Calculated properties

Q: What does HSE06 give for HgLi₂GeSe₄ (space group Pna2₁)?
A: The calculated band gap is 2.28 eV.
In experiments on HgLi2GeSe4 (orthorhombic, Pmn21), the band gap is 2.27 eV.

Task: estimate the HSE06 result for LiCu₄Mg₅S₅O₂₀F₅ (space group P1̄).
Answer: calculated band gap 4.28 eV

Task: estimate the HSE06 result for Cr₃RbO₅ (space group C2/m).
Answer: calculated band gap 4.03 eV

Task: estimate the HSE06 result for CePbBa₂O₆ (space group P2₁/c).
Answer: calculated band gap 3.70 eV

Task: estimate the r2SCAN+rVV10 result for KCo4Ga5 (space group P4/nmm).
Answer: calculated band gap 0.00 eV

Task: estimate the r2SCAN result for MoCu₃AsSe₃ (space group Pma2).
Answer: calculated band gap 0.70 eV

Task: estimate the HSEsol result for InZn₇Mg₆Te₇Se₇ (space group P1).
Answer: calculated band gap 1.46 eV

Task: estimate the HSE06 result for V₂O₅P (space group I4₁/amd).
Answer: calculated band gap 0.00 eV
As measured, V2O5P (C2/c) has a band gap of 0.48 eV (thermal activation of resistivity).